Computed values

Calculations on silicon (100)-(2×1) with a single hydrogen on each dimer atom, after adsorbing 3.4 HF per square nanometre (simulation cell with a 1.18 nm² cross-section parallel to the surface) with HSE06//r²SCAN+rVV10 (remark: a rebuilt layer, which a real surface needn't reach; r2SCAN+rVV10 missed its lab check on level shifts) yield a vacuum level offset between the modified and unmodified surfaces (modified minus unmodified), referenced to the bulk-like region of the slab of 0.67 eV.

With ωB97X-D3(BJ), we obtain for gaseous Ta(NtBu)(OH)3⁺ (doublet, cation of: (tert-butylimido)trihydroxotantalum) a q_Hirshfeld(Ta) of 1.01 e, a q_Hirshfeld(NtBu) of 0.15 e, a minimum Hirshfeld charge of any OH ligand of -0.07 e, a most positive Hirshfeld partial charge on a single hydroxide ligand of -0.05 e, a Hirshfeld ρ_s(Ta) of 0.08 and an integrated Hirshfeld spin density on the tert-butylimido ligand of 0.85.

Calculations on the gas-phase dissociative electron attachment e⁻ + Se(OH)(OMe) → Se(OMe)⁻ + OH with r²SCAN-D4//ωB97X-D3(BJ) (remark: not checked against measurements) yield a thermochemical reaction threshold ΔE(0 K) of 1.02 eV.

With B3LYP-D4/C-PCM, we obtain for the third transition state in the aqueous cleavage of the Si-H bond of SiH2F-H by water (3 further explicit waters, in pure water, associative path; at this point: Si-H breaks and H transfer) a length of the Si–H bond to the leaving group of 1.713 Å and a magnitude of the unstable-mode frequency of 995 cm-1.

With rev-vdW-DF2, we obtain for the band of the Si-H stretch of SiH2 bonded to I and O (2 modes per cell) at the reacting site after the step O-H* + SiH2I2 → O-SiH2I* + HI on a-SiO₂ (4.1 OH/nm²) (cell covering 1.5 square nanometres) (remark: such values missed their lab check in r2SCAN+rVV10; one small patch, and a learned potential made the glass; the product may have lower forms) an intensity-weighted mean harmonic frequency of 2197 cm-1.

Calculations on the gas-phase dissociation SiFBrI → SiBrI + F with r²SCAN-D4//ωB97X-D3(BJ) (remark: not checked against measurements) yield a bond dissociation energy D_0 of 4.89 eV.

With B2GP-PLYP-D3(BJ)//ωB97X-D3(BJ), we obtain for gaseous Ru(C2H4)(CO) (name: carbonyl(ethylene)ruthenium) (remark: not checked against measurements; spin-contaminated) a first VDE of the corresponding monoanion of 1.71 eV.

With transition-state theory with Eckart tunneling on CCSD(T)//ωB97X-D3(BJ), we obtain for gas-phase abstraction from WOF₄ by atomic hydrogen to form WOF₃ and HF (remark: not checked against measurements; a large T1 diagnostic; strong spin-orbit coupling is left out; its basis overbinds saddles with such heavy atoms, so the barrier is probably too low) a log₁₀[k_∞(100 °C)/(cm³ molec⁻¹ s⁻¹)] of -21.3, a log₁₀[k_∞(200 °C)/(cm³ molec⁻¹ s⁻¹)] of -19.6, a log₁₀[k_∞(300 °C)/(cm³ molec⁻¹ s⁻¹)] of -18.2 and a log₁₀[k_∞(400 °C)/(cm³ molec⁻¹ s⁻¹)] of -17.0.

With rev-vdW-DF2 with HSE06 band edges, we obtain for an Al substitutional on As in diarsenic triselenide [C2/m, no. 12] (4i site, CN = 6 (Se), d_avg = 2.68 Å, each μ equal to that of the pure element) (remark: not checked against measurements) a defect formation energy E^f for a mid-gap Fermi level of -1.86 eV and a stable charge state q at midgap E_F of 0.00 e.

Calculations on the CH₃C(C)C(CH)O* fragmentation step giving CH₃C(C)CO* + CH* on an Ru(0001) slab with harmonic transition-state theory on r²SCAN+rVV10//rev-vdW-DF2 (remark: the same calculation in rev-vdW-DF2 missed its lab check on barriers) yield a base-10 logarithm of the forward reaction rate constant in s⁻¹ at 200 °C of 8.2, a base-10 logarithm of the forward reaction rate constant in s⁻¹ at 300 °C of 9.1, a base-10 logarithm of the forward reaction rate constant in s⁻¹ at 400 °C of 9.7 and a log10 of the reverse rate constant in s⁻¹ at 300 °C, per site at unit coverages of 2.6.

With r²SCAN-D4//PBE0-D3(BJ), we obtain for the gas-phase reaction Co(EtCp)2 → Co(EtCp) + EtCp (remark: not checked against measurements; a ground state's spin is unsure) a DH_298 (bond dissociation enthalpy) of 389.2 kJ mol⁻¹.

Calculations on the aqueous equilibrium [RuF(OH)(H2O)4]²⁺ + HF ⇌ [RuF2(H2O)4]²⁺ + H2O with ωB97M-V/SMD//B3LYP-D4 with 12 explicit outer waters (remark: not checked against measurements, and ωB97M-V/SMD's mean absolute error on binding constants is 1.8 log units; a structure keeps a stray imaginary mode) yield a common logarithm of the reaction equilibrium constant at 25 °C of -1.3 and a standard Gibbs free energy change for the reaction at 25 °C of 7.2 kJ mol⁻¹.

Calculations on N migration by the vacancy mechanism in α-Al2O3 [R-3c] (path: the lowest for long-range travel, on O's site, paired with a vacancy of O, charge -1) with HSE06 hybrid DFT (remark: a rival form or path lies close; a loosely converged saddle; not checked against measurements) yield a ΔP_min, lowest principal value of the transition-state elastic dipole tensor less the orientational average of the ground-state one (P > 0 for expansion) of 3.1 eV, an intermediate principal component of the activation elastic dipole, saddle point minus orientation-averaged ground state (positive if it expands the crystal) of 10.5 eV and a maximum eigenvalue of the elastic dipole difference P_saddle − ⟨P_gs⟩, with ⟨ ⟩ the average over orientations (positive = expansive) of 13.6 eV.

Calculations on a single As-for-Pt substitution 1.0 Å under the terminating Si plane of PtSi(011) (off-site relaxation of As, indices for a cell with b < a < c) with r²SCAN+rVV10 on rescaled rev-vdW-DF2 geometries (remark: the same calculation in rev-vdW-DF2 missed its lab check on pure metals) yield an As-on-Pt defect formation energy E_f (chemical potentials: gas-phase AsH₃ − 3/2 H₂ for As, elemental solid for Pt) of 0.83 eV and a segregation energy E_seg with respect to the same type of site at a depth of 4.0 Å (negative if this site is favoured) of -2.05 eV.

Calculations on the gas-phase reaction [Be(OMe)2]2 → 2 Be(OMe)2 with CCSD(T)//PBE0-D3(BJ) (remark: not checked against measurements) yield an enthalpy of dissociation at 298 K of 240.6 kJ mol⁻¹.

Calculations on self-trapped holes (a peroxide at charge +2) in amorphous In-Ga-Zn oxide (In:Ga:Zn = 4:1:1) with HSE06 (relaxed in HSE06) (remark: a learned potential made the glass; not checked against measurements, and a related check on crystals missed) yield a std. dev. of the (+2/0) CTL over VBM sites of 0.07 eV, a std. dev. of the (+2/+1) CTL over VBM sites of 0.21 eV, a std. dev. of the (+1/0) CTL over VBM sites of 0.13 eV, an inter-site SD of the +2/0 charge transition level (CTL) with respect to E_VBM, for sites at the top of the VB of 0.09 eV, an inter-site SD of the +2/+1 charge transition level (CTL) with respect to E_VBM, for sites at the top of the VB of 0.18 eV and an inter-site SD of the +1/0 charge transition level (CTL) with respect to E_VBM, for sites at the top of the VB of 0.19 eV.

With PBEsol on HSE06 geometries, we obtain for a P substitutional on N in aluminium nitride (charge +3, spin 1/2, about C1 symmetry, nucleus: Al with 3 N at 1.82 to 1.87 Å and 1 P at 2.22 Å, 2.22 Å from the atom with the most spin) (remark: a lower, rearranged state exists) an e²qQ/h of ²⁷Al of 10.2 MHz and a spin-up minus spin-down electron count in the atom's Voronoi cell of 0.003 electrons.

With r²SCAN+rVV10, we obtain for the reaction Hf(NMe2)4 → C8H23HfN4* + H* (by C-H scission; Hf(NMe2)4 = tetrakis(dimethylamido)hafnium) at a full inhibitor layer of aniline (bound by aniline → aniline*; 1.8 per nm²) on bare (111) face of platinum (cell footprint 1.67 nm²) a Bader net atomic charge of the reacting C at the saddle point of 0.55 e and a Bader net atomic charge of the reacting H at the saddle point of -0.03 e.

With CCSD(T)//ωB97X-D3(BJ), we obtain for e + HNCO → H + NCO+ + 2e (dissociative ionization, gas phase) (parent molecule: isocyanic acid) a thermochemical reaction threshold ΔE(0 K) of 16.40 eV.

With LAK on r²SCAN geometries, we obtain for an O atom (bonded to 1 In, 1 Ga and 2 Zn; 2.84 Å from the defect) at an O vacancy holding one H (charge +1; as H on metal; the missing O was bonded to 1 In, 1 Ga and 2 Zn; nearest metals Zn at 1.9 Å, In at 2.0 Å, Ga at 2.9 Å, Zn at 3.5 Å and Zn at 3.6 Å) in amorphous In-Ga-Zn oxide (In:Ga:Zn = 5:1:6) (remark: such values missed their lab check; a learned potential made the glass; includes a lasting rearrangement of the glass) a ¹⁷O quadrupolar coupling constant C_Q of 1.52 MHz.

Calculations on an O atom (bonded to 2 In and 1 Ga; 2.75 Å from the defect) at interstitial H (charge -1; as H on metal; nearest metals In at 1.9 Å, In at 1.9 Å, Zn at 3.0 Å, Ga at 3.3 Å and In at 3.4 Å) in amorphous multicomponent oxide with In, Ga and Zn cations in a mole ratio of 2:2:1 with LAK on r²SCAN geometries (remark: such values missed their lab check; a learned potential made the glass; usually not the lowest form at this charge) yield a ¹⁷O quadrupolar coupling constant C_Q of 4.46 MHz.

Calculations on the removal of one surface atom as TiCl(g) on rearranged form of bare C54-TiSi2(001), after adsorbing 7.7 Cl per nm² (simulation cell with a 1.57 nm² cross-section parallel to the surface) with rev-vdW-DF2//r²SCAN+rVV10 (remark: not checked against measurements; a rebuilt layer, which a real surface needn't reach; an upper bound) yield a ΔE_removal at the most favorable site found, with any ligands drawn from the surface of 6.26 eV.

With scalar-relativistic r²SCAN, we obtain for an isolated system of one neutral niobium atom and one neutral cesium atom (lowest of the calculated electronic states) an ε_HOMO(R = 0.35 Å) of -4.89 eV, an ε_HOMO(R = 0.4 Å) of -4.53 eV, an ε_HOMO(R = 0.45 Å) of -3.78 eV, an ε_HOMO(R = 0.5 Å) of -4.18 eV, an ε_HOMO(R = 0.6 Å) of -2.89 eV and an ε_HOMO(R = 0.7 Å) of -3.13 eV.

With rev-vdW-DF2, we obtain for solid W(C13H28N3)(NtBu)2Cl (C13H28N3 has SMILES CC(C)N=C([N-]C(C)C)N(C(C)C)C(C)C) (molecular crystal, space group P-1, 2 formula units per primitive cell) (remark: this method missed its lab check on differences between like compounds; this functional's sublimation energies depend on the pseudopotentials) an electronic energy change on sublimation (no vibrational terms) of 139.6 kJ mol⁻¹, an enthalpy of sublimation at 298 K, estimated as the static sublimation energy minus 2RT of 134.6 kJ mol⁻¹, a rigid-molecule static sublimation energy (in-crystal molecular geometry) of 145.3 kJ mol⁻¹ and a single-molecule energy change on optimisation in vacuo from the solid-state geometry of -5.8 kJ mol⁻¹.

Calculations on an O atom (bonded to 3 Ga; 2.53 Å from the defect) at an O vacancy holding one H (charge -1; as H on metal; the missing O was bonded to 1 In and 2 Ga; nearest metals Ga at 1.6 Å, Ga at 2.2 Å, In at 2.5 Å, Ga at 2.7 Å and Ga at 3.5 Å) in amorphous multicomponent oxide with In, Ga and Zn cations in a mole ratio of 2:3:1 with HSE06 on r²SCAN geometries (remark: such values missed their lab check; a learned potential made the glass; it may ionize in a larger cell; metals trap two of the electrons, and in HSE06 such forms are almost never as stable as charge +1) yield a ¹⁷O quadrupolar coupling constant C_Q of 4.75 MHz.

With r2SCAN meta-GGA, we obtain for a Ga atom (bonded to 4 O; to 5 O without the defect; 3.43 Å from the defect) at an O vacancy holding one H (charge -1; as H on metal; the missing O was bonded to 1 Ga and 3 Zn; nearest metals Ga at 1.7 Å, Zn at 2.0 Å, Zn at 2.5 Å, Zn at 2.6 Å and Zn at 3.3 Å) in amorphous In-Ga-Zn oxide (In:Ga:Zn = 1:1:4) (remark: not checked against measurements; a learned potential made the glass; it may ionize in a larger cell; metals trap two of the electrons, and in HSE06 such forms are almost never as stable as charge +1; includes a lasting rearrangement of the glass; without the cell's charged background, about 0.2 eV higher per unit of positive charge; with the core hole its sign may differ) a Ga 1s XPS binding energy shift (initial-state approximation) referenced to the mean of all Ga sites in the defect-free film of -0.20 eV and a Ga 1s BE shift (initial state only, same atom, defective minus pristine) of -0.10 eV.

In the lab, Co3B (Pnma) shows an ordered moment of 1.116 μB (for Co, saturation magnetization). With RPBE//rev-vdW-DF2, we obtain for tricobalt boride [Pnma, no. 62] (remark: only collinear orders in a small cell were searched) a net magnetic moment per f.u. of 3.57 μ_B and a largest local moment of 1.23 μ_B.

Calculations on the gas-phase reaction MoO₂Br₂ + HI → MoO₂BrI + HBr with transition-state theory with Eckart tunneling on ωB97M-V//ωB97X-D3(BJ) (remark: this method missed its lab check on rates) yield a log₁₀[k_∞(100 °C)/(cm³ molec⁻¹ s⁻¹)] of -22.6, a log₁₀[k_∞(200 °C)/(cm³ molec⁻¹ s⁻¹)] of -20.6, a log₁₀[k_∞(300 °C)/(cm³ molec⁻¹ s⁻¹)] of -19.3 and a log₁₀[k_∞(400 °C)/(cm³ molec⁻¹ s⁻¹)] of -18.4.

With transition-state theory on RPBE//r²SCAN+rVV10, we obtain for the etch step HF(g) → F (on 2 Cu) + H (on 3 Cu) (HF breaking its H-F bond) on Cu(110) at zero adsorbate coverage (simulation cell with a 1.08 nm² cross-section parallel to the surface) (remark: not checked against measurements) a log10 of the rate of passing over the activation barrier in s⁻¹ per available site, gas reactant at 1 Torr, 25 °C of -4.6, a log10 of the rate of passing over the activation barrier in s⁻¹ per available site, gas reactant at 1 Torr, 250 °C of -1.2 and a log10 of the rate of passing over the activation barrier in s⁻¹ per available site, gas reactant at 1 Torr, 600 °C of 0.8.

Calculations on an In atom (neighbours O at 2.10, 2.17, 2.19 and 2.20 Å; H at 1.75 Å; nearest metal Ga at 2.95 Å; 1.75 Å from the defect) at interstitial H (charge -1; as H on metal; nearest metals In at 1.7 Å, Ga at 2.8 Å, Ga at 3.5 Å and Zn at 3.7 Å) in reduced-density amorphous InGaZnO₄ (ρ = 4.75 g cm⁻³) with HSE06 ΔSCF on r²SCAN geometries (remark: not checked against measurements; a learned potential made the glass; usually not the lowest form at this charge; without the cell's charged background, about 0.2 eV higher per unit of positive charge) yield an In 3d core-level shift (CLS) from the mean In binding energy in the pristine film of -0.68 eV.

With r2SCAN meta-GGA, we obtain for a Si dangling bond (backed by two C and one N) with added H near the interface of nitrided SiO2 on 4H-SiC(11-20) (d = 0.7 Å into 4H-SiC from interface 2) (remark: one site in one model; a lower structure may be missing; the same calculation in HSE06 missed its lab check) a hydrogen binding energy (positive when bound, relative to the free atom) for a charge-conserving reaction at q = 0 of 3.94 eV, a binding energy relative to an isolated H atom (positive if bound) with the Fermi level at the 4H-SiC valence band maximum of 3.01 eV, an E_b vs. free H atom (E_F = E_v + E_g/2 in 4H-SiC, > 0 if bound) of 3.94 eV and an E_b vs. free H atom (E_F = E_c of 4H-SiC, > 0 if bound) of 3.71 eV.

With transition-state theory on r²SCAN-D4//PBE0-D3(BJ), we obtain for the gas-phase reaction SiHMe(OEt)2 + NH3 → SiH(NH2)(OEt)2 + CH4 (remark: not checked against measurements; the barrier from the reactants' complex may be much higher) a log10(k_obs/s⁻¹) under pseudo-first-order conditions, 100 Pa co-reactant, 200 °C of -18.7, a log10(k_obs/s⁻¹) under pseudo-first-order conditions, 100 Pa co-reactant, 300 °C of -15.2 and a log10(k_obs/s⁻¹) under pseudo-first-order conditions, 100 Pa co-reactant, 400 °C of -12.7.